DFT results

Formula, Space group, System, Method, Remark, Maximum zone-center phonon frequency (no LO-TO splitting) [cm⁻¹], experiment
BeZn3SeTeS2, "Pmm2, no. 25", -, DFT-r2SCAN, without LO-TO splitting, 497, -
ruthenium monoboride, "P-6m2, no. 187", under biaxial strain of -1% in the (10-10) plane, DFT-HSE06, without LO-TO splitting, 571, -
Cd3Zn2Se2Te3, Imm2, "+2% biaxial strain in the (010) plane, other dimensions held", DFT-r2SCAN, without LO-TO splitting, 189, -
α-cristobalite GeO2, P41212, -1.5% biaxial strain in the (100) plane, DFT-r2SCAN, without LO-TO splitting, 947, "unstrained GeO2 (rutile-type, P42/mnm): highest zone-centre phonon = 873 cm⁻¹ (300 K, micro-Raman spectroscopy)"
Ta2MoSi6, C222, -, DFT-PBEsol, without LO-TO splitting, 424, -
K2TiH6, "P-62m, no. 189", at the lattice parameters of K2HfH6, DFT-PBEsol, doubtful: two programs disagree under PBEsol; without LO-TO splitting, 1382, -
Si5Ge, "P3m1, no. 156", -, DFT (LDA), without LO-TO splitting, 508, -
PtCoO2 delafossite, -, "ε_biax = +2.4% in the (0001) plane, all other strains zero", DFT-r2SCAN, without LO-TO splitting, 701, "unstrained PtCoO2 (delafossite, R-3m): highest zone-centre phonon = 728 cm⁻¹ (A1g, highest of Raman-active modes only, Raman scattering)"
SnCdS2, "C2, no. 5", -, DFT-PBEsol, without LO-TO splitting, 261, -
In3Al2NAs4, "Imm2, no. 44", -, SevenNet-l3i5 (machine-learned potential), without LO-TO splitting, 610, -
NaMgAu2In2, "P-3m1, no. 164", -, DFT-PBEsol, without LO-TO splitting, 235, -
Mg2HgZnTe4, Pmm2, -, DFT-PBEsol, without LO-TO splitting, 261, -
Nb2Pd, "P4/nmm, no. 129", -, DFT-HSE06, without LO-TO splitting, 250, -
RhSn2, Fm-3m, -2% biaxial strain in the (001) plane, rev-vdW-DF2, without LO-TO splitting, 151, -
AgSnF6, "P-1, no. 2", -, DFT-PBEsol, without LO-TO splitting, 580, -
Lu2YBiO6, "R3, no. 146", at the lattice parameters of Lu2BiSbO6, DFT-r2SCAN, without LO-TO splitting, 578, -
ordered InP0.6Sb0.4, "I-4m2, no. 119", -, DFT-r2SCAN, without LO-TO splitting, 306, -
LiRhS2, "P-3m1, no. 164", -, PET-MAD-S 1.6 (machine-learned potential), without LO-TO splitting, 354, -
WGe, "P4/nmm, no. 129", -, DFT-r2SCAN, without LO-TO splitting, 228, -
B2 CoFe, -, -, DFT (LDA), without LO-TO splitting, 236, -
La3RuZn2, P4/mmm, -, DFT-r2SCAN, without LO-TO splitting, 129, -
Ir2PtNi, I-4m2, -0.75% biaxial strain in the (001) plane, PET-OMat-S (machine-learned potential), without LO-TO splitting, 221, -
KBa2InBr6, R3, -, MACE-MPA-0 (machine-learned potential), without LO-TO splitting, 124, -
Rb2CdSnBr6, "R3, no. 146", -, DFT-r2SCAN, without LO-TO splitting, 164, -
InNbO4, P2/c, -, DFT-HSE06, without LO-TO splitting, 825, "highest zone-centre phonon = 817 cm⁻¹ (powder, Raman spectroscopy)"
La2AgF8, "C2/m, no. 12", -, HSE12, without LO-TO splitting, 451, -
anti-NiAs-type niobium nitride, -, -1.5% strain applied along the [1-100] axis, DFT-r2SCAN, without LO-TO splitting, 670, -
antifluorite dimagnesium carbide, -, "ε_biax = +3% in the (001) plane, all other strains zero", vdW-DF3-opt1, without LO-TO splitting, 380, -
TaW3Mo4, Pmmm, on the lattice of TaNb3Mo4, DFT-r2SCAN, without LO-TO splitting, 248, -
Ge4SSeTe2, "R3m, no. 160", "ε_biax = -1.5% in the (0001) plane, all other strains zero", PET-OMat-S (machine-learned potential), without LO-TO splitting, 239, -
Hf2Ta3Pt, R-3m, -, HSEsol, without LO-TO splitting, 249, -
YScZn2, "Fm-3m, no. 225", -, PET-OMat-S (machine-learned potential), without LO-TO splitting, 176, -